First-principles data

PBEsol gives CrLaGe3 (No. 194) (biaxial ε_∥ = -1%, (0001) plane) an average volume per atom of 18.1 Å³/atom. In experiments on unstrained CrLaGe3 (P63/mmc), the volume is 19.20 Å³/atom (295 K, diffraction).
PET-MAD-S 1.6 (machine-learned potential) gives Ga2PSb (R3m) (-3% biaxial strain in the (0001) plane) an average volume per atom of 23.3 Å³/atom.
PBEsol predicts that InNaCs2I6 (No. 123) (at 0.5 GPa) has an average volume per atom of 42.0 Å³/atom.
PBE gives CrAu4 (I4/m) (spins alternating (101) planes) an average volume per atom of 17.4 Å³/atom.
SCAN predicts that rhombohedral Sb (R-3m) has an average volume per atom of 30.0 Å³/atom. In experiments on it, the volume is 29.99 Å³/atom (78 K, diffraction).
PBEsol predicts that TaZrGe2 (No. 25) (-2.4% [010] uniaxial strain) has an average volume per atom of 17.6 Å³/atom.
PBEsol gives Sn2NaAs2 (No. 166) (biaxial ε_∥ = +1.5%, (0001) plane) an average volume per atom of 25.9 Å³/atom. In experiments on unstrained Sn2NaAs2 (R-3m), the volume is 25.55 Å³/atom (diffraction).
PET-OMAD-S (machine-learned potential) gives Pb8STe7 (No. 47) an average volume per atom of 32.5 Å³/atom.
revPBE predicts that fcc Ni has an average volume per atom of 11.1 Å³/atom. When it is measured, the volume is 10.94 Å³/atom (diffraction).
SevenNet-0 (machine-learned potential) gives greenockite (CdS) (biaxial ε_∥ = +1.6%, (0001) plane) an average volume per atom of 26.7 Å³/atom. In the lab, unstrained CdS (P63mc) shows a volume of 25.12 Å³/atom (diffraction).
PET-OMat-S (machine-learned potential) gives Ga3P2As (No. 9) (biaxial ε_∥ = -3%, (001) plane) an average volume per atom of 20.8 Å³/atom.
PBEsol predicts that chalcopyrite InLiSe2 has an average volume per atom of 26.2 Å³/atom.
CHGNet 0.3.0 (machine-learned potential) predicts that Re2V2TaSc (No. 44) has an average volume per atom of 16.3 Å³/atom.
SCAN predicts that WMoGe2Si2 (P4mm) has an average volume per atom of 14.1 Å³/atom.
EAM (force field) gives AlW3Mo4 (P2) an average volume per atom of 16.0 Å³/atom.
PBE gives GaBP2 (No. 115) (biaxial ε_∥ = -3%, (001) plane) an average volume per atom of 15.2 Å³/atom.
MACE-MPA-0 (machine-learned potential) gives Cd4Sc (No. 87) an average volume per atom of 22.0 Å³/atom.
PBEsol gives NiK2O2 (No. 139) (biaxial ε_∥ = -3%, (001) plane) an average volume per atom of 18.5 Å³/atom. In the lab, unstrained NiK2O2 (I4/mmm) shows a volume of 20.06 Å³/atom (diffraction).
r²SCAN predicts that HfMo2 (Fd-3m) (+1% uniaxial strain along [110]) has an average volume per atom of 18.0 Å³/atom. In experiments on unstrained HfMo2 (Fd-3m), the volume is 17.93 Å³/atom (diffraction).
MACE-MPA-0+D3(BJ) (machine-learned potential) predicts that SnRbClI2 (No. 123) (at 4 GPa) has an average volume per atom of 35.9 Å³/atom.
PET-MAD-S 1.6 (machine-learned potential) gives AuKF4 (No. 140) an average volume per atom of 16.9 Å³/atom. Experiment gives it a volume of 17.01 Å³/atom (diffraction).
PBEsol predicts that HgCd3S3Se (No. 6) has an average volume per atom of 25.8 Å³/atom.
r²SCAN predicts that AlGaHfMoO8 (Cm) (+2.4% biaxial strain in the (010) plane) has an average volume per atom of 12.6 Å³/atom.
LDA gives LiNa3Br4 (No. 215) an average volume per atom of 29.9 Å³/atom.
PBE gives tetragonal BaTiO3 (P4mm) (+0.75% biaxial strain in the (001) plane) an average volume per atom of 13.5 Å³/atom. Experiment gives unstrained BaTiO3 (P4mm) a volume of 12.86 Å³/atom (diffraction).
PBEsol predicts that ZrPCl (No. 115) (at 2 GPa) has an average volume per atom of 20.4 Å³/atom.
PET-OMAD-S (machine-learned potential) gives MgAl (R-3m) an average volume per atom of 18.9 Å³/atom.
LDA gives AgCu5Sn2 (Pm) an average volume per atom of 14.2 Å³/atom.
PET-OMat-S (machine-learned potential) predicts that Ge3Si3N8 (No. 6) (biaxial ε_∥ = -0.75%, (100) plane) has an average volume per atom of 11.5 Å³/atom.
PBEsol predicts that SnCd2Pb2S5 (No. 160) has an average volume per atom of 22.8 Å³/atom.
PBEsol predicts that Bi2AgLiO6 (No. 155) has an average volume per atom of 13.0 Å³/atom.
PBEsol predicts that SiGe (No. 119) (+1% [110] uniaxial strain) has an average volume per atom of 21.4 Å³/atom.